Simulation summary

rhombohedral Ni2PtGe4 (space group R-3m, #166), under biaxial strain of +2.4% in the (0001) plane by DFT-LDA => volume 15.3 Å³ per atom
tetragonal SnBr2 (space group P42/mnm, #136) by revTPSS (remark: doubtful: it includes the strain energy of another functional's geometry) => energy of formation -0.85 eV per atom [measured: SnBr2 (Pnma): formation enthalpy -0.919 eV/atom (single crystal, 298 K)]
orthorhombic RuF2I2 (space group Cmmm, #65) by hybrid DFT (HSE06) (remark: doubtful: the result may have an error that comes from the set-up or the analysis) => largest spin moment on one atom 1.331 μB
Pt5Co2SiGe3 (space group P3m1) by DFT (PBEsol) => volume 14.8 Å³ per atom
orthorhombic In5CuNi2 (space group Imm2, #44) by DFT (r2SCAN) => energy of formation 0.00 eV per atom
rhombohedral C6H18Cr2N12 (space group R-3, #148), at 2 GPa by DFT (r2SCAN) (remark: doubtful) => hole mass (harmonic mean over directions) 7.052 m_e
tetragonal Ag2BeGeO4 (space group I-4, #82) by hybrid DFT (HSE06) => calculated band gap 2.20 eV
tetragonal AlLiS2 (space group I-42d, #122) by hybrid DFT (HSE06) => mean electron mass 0.42 electron masses
triclinic C12H10Cl2HgN2O4 (space group P-1, #2), at 2 GPa by r2SCAN+D3(BJ) => volume 10.0 Å³ per atom [measured: C12H10Cl2HgN2O4 (P-1) at ambient pressure: volume 11.63 Å³/atom (298 K, diffraction)]
monoclinic C18H16S2 (space group P21/c, #14) by rVV10 => calculated band gap 2.56 eV
orthorhombic Pd6Ti2HfMg3 (space group Cmmm, #65) by optB86b-vdW (remark: doubtful: it includes the strain energy of another functional's geometry) => energy of formation -0.64 eV per atom
trigonal PtReS3Se (space group P3m1, #156) by rVV10 => volume 19.8 Å³ per atom
triclinic ReTe2Cl12 (space group P-1, #2) by r2SCAN-L => net moment 0.20 μB per atom
MgBeSi2As4 (space group I-4) by MACE-MPA-0 (machine-learned potential) => bulk modulus 71 GPa
Pd3Fe2Co (space group Cm) by DFT (r2SCAN) => net moment 1.50 μB per atom
cubic SnV6Sb (space group Pm-3, #200) by SevenNet-0 (machine-learned potential) => bulk modulus 151 GPa
orthorhombic SnGaFe4Os2 (space group Amm2, #38), under biaxial strain of -1.2% in the (010) plane by LAK => density of states within about 0.2 eV of the Fermi level 0.428 states/eV per atom, spin polarisation near the Fermi level -20.50 %, largest spin moment on one atom 2.884 μB
rhombohedral CrCoY2O6 (space group R-3, #148) by SevenNet-l3i5 (machine-learned potential) (remark: without LO-TO splitting) => top optical phonon 559 cm⁻¹
rhombohedral MoBaF6 (space group R-3, #148) by DFT (PBEsol) => lattice constant a 6.364 Å, lattice constant c 15.63 Å, density 3.154 g/cm³, mean distance to the nearest neighbour 2.032 Å
1T-HfS2 (space group P-3m1, #164), [0001] axis strained uniaxially by +2% by rev-vdW-DF2 => hole mass (harmonic mean over directions) 0.748 m_e, energy relative to the unstrained cell 0.762 meV/atom, uniaxial stress, positive in tension 0.670 GPa
β-SnSe, under biaxial strain of +3% in the (001) plane by r2SCAN+rVV10 => calculated smallest direct gap 0.646 eV [measured: unstrained SnSe (orthorhombic layered Pmcn, Pnma): smallest direct gap 1.05 eV (300 K, polarised white-light reflection/transmission)]
AgGe2Te3 (space group C2/m), Immm order by DFT (r2SCAN) => density of states within about 0.4 eV of the Fermi level 0.400 states/eV per atom
monoclinic C13H9BrN2O2Se (space group P21/c, #14) by optPBE-vdW (remark: doubtful: it includes the strain energy of another functional's geometry) => energy of formation -0.09 eV per atom
Ca2TeF2 (space group P-3m1) by DFT (r2SCAN) => volume 20.9 Å³ per atom
MoB-type WB, [100] axis strained uniaxially by +4.5% by TM => density of states within about 0.2 eV of the Fermi level 0.312 states/eV per atom, energy relative to the unstrained cell 25.10 meV/atom, uniaxial stress, positive in tension 16.82 GPa
orthorhombic Ir2Ru3Sc6 (space group Immm, #71) by SevenNet-l3i5 (machine-learned potential) => shear modulus (Hill average) 36.93 GPa, Young's modulus (Hill average) 100.5 GPa, Poisson's ratio (Hill average) 0.360, longitudinal speed of sound in a polycrystal 4.647 km/s, transverse speed of sound in a polycrystal 2.174 km/s, elastic Debye temperature 275.5 K
hexagonal NiCo4Fe (space group P6/mmm, #191) by rVV10 => orbital moment of the most magnetic element 0.062 μB, Poisson's ratio (Hill average) 0.334, longitudinal speed of sound in a polycrystal 5.861 km/s, transverse speed of sound in a polycrystal 2.923 km/s, elastic Debye temperature 434.4 K
tetragonal VSiP (space group P4/nmm, #129), fixed TaSiP cell by SevenNet-l3i5 (machine-learned potential) => bulk modulus 146 GPa
triclinic Sn2Mg2SbPAs2 (space group P1, #1) by hybrid DFT (HSE06) => volume 28.4 Å³ per atom
monoclinic MgCa5Te5S (space group Cm, #8), under biaxial strain of +1.5% in the (100) plane by DFT (r2SCAN) => volume 30.7 Å³ per atom
trigonal Ni2PtRu6 (space group P-3m1, #164) by TASK => density of states within about 0.2 eV of the Fermi level 1.173 states/eV per atom
rhombohedral SrPbPBr (space group R3m, #160) by PET-OMat-S (machine-learned potential) => energy of formation -1.16 eV per atom